Benchmark for C3H5N3O2 (Pna21)

Volume. Calculations give 8.88 Å³/atom with r2SCAN+rVV10. In the lab it is 9.62 Å³/atom (296 K, diffraction).